Computed values

Q: What does PBEsol give for the (010) surface of Ag5In2Sn2 [P-1] (10.1 Å film)?
A: The calculated band gap is 0.0 eV.

Task: estimate the r2SCAN result for SrHOBr(11-20) [P6_3mc] (film 4.1 angstroms in thickness).
Answer: calculated band gap 4.9 eV

Task: estimate the HSE06 result for PdMoHf2(110) [P4/mmm] (film 4.7 angstroms in thickness).
Answer: calculated band gap 0.0 eV

Q: What does PBEsol give for the (100) surface of TaMo [P4/nmm] (4.8 Å film)?
A: The calculated band gap is 0.0 eV.

Q: What does HISS give for VNb2C2(001) [C2/m] (film 22.1 angstroms in thickness)?
A: The calculated band gap is 0.0 eV.

Task: estimate the r2SCAN+SOC result for the (001) surface of HfPtPd2 [Cmcm] (4.6 Å film).
Answer: calculated band gap 0.0 eV

Task: estimate the r2SCAN+rVV10 result for LuMgNO [P4/mmm].
Answer: calculated band gap 1.3 eV

Q: What does HSE12s give for ordered W0.75Mo0.25 [I4/mmm]?
A: The calculated band gap is 0.0 eV.

Q: What does r2SCAN+rVV10 give for NiPt2Co(100) [I4/mmm] (film 9.4 angstroms in thickness)?
A: The calculated band gap is 0.0 eV.

In the lab, GaN (hexagonal, P63mc) shows a band gap of 3.36 eV (300 K).
Task: estimate the PBEsol result for rock-salt GaN.
Answer: calculated band gap 0.5 eV

Q: What does r2SCAN+SOC give for the (101) surface of Zr4CuAs [P4/mcc] (4.1 Å film)?
A: The calculated band gap is 0.0 eV.

Experiment gives bulk Sb2Se1.5Te1.5 (alloy) an optical gap of 0.09 eV (optical properties).
Task: estimate the LDA result for ordered Sb2Se1.5Te1.5(010) [Immm] (film 12.1 angstroms in thickness).
Answer: calculated band gap 0.0 eV

Task: estimate the HSEsol result for the (10-10) surface of Sc3GaO [P63/mmc] (21.0 Å film).
Answer: calculated band gap 0.0 eV

Q: What does r2SCAN give for Ca2SrBa3O6 [P-62m]?
A: The calculated band gap is 3.1 eV.

Q: What does HSE12s+SOC give for AlRu2Ta3(110) [P4/mmm] (film 8.4 angstroms in thickness)?
A: The calculated band gap is 0.0 eV.

Q: What does HSE12s give for Zn2Pt2Ba [I4/mmm]?
A: The calculated band gap is 0.0 eV.

Q: What does HSE06 give for GaIn4AsSb4(11-20) [R3m] (film 6.7 angstroms in thickness)?
A: The calculated band gap is 0.7 eV.

Q: What does r2SCAN give for the (100) surface of NbRhAs2 [Pnma] (8.5 Å film)?
A: The calculated band gap is 0.0 eV.

Task: estimate the HISS result for the (010) surface of CaP4 [P21/c] (12.9 Å film).
Answer: calculated band gap 1.6 eV

Q: What does HSE06 give for ZnLaAsN(11-20) [P6_3mc] (film 8.0 angstroms in thickness)?
A: The calculated band gap is 0.0 eV.

Q: What does r2SCAN+D3(BJ)-ATM+SOC give for Zr2N2O [I4/mmm]?
A: The calculated band gap is 2.1 eV.

Q: What does r2SCAN give for RhCoNb6 [Pm-3]?
A: The calculated band gap is 0.0 eV.

As measured, NbAs2 (C2/m) has a band gap of 0 eV (a metal, no gap).
Task: estimate the PBEsol result for NbAs2 [C2/m].
Answer: calculated band gap 0.0 eV

Task: estimate the HSE06 result for Ti3TaSn2 [P-3m1].
Answer: calculated band gap 0.0 eV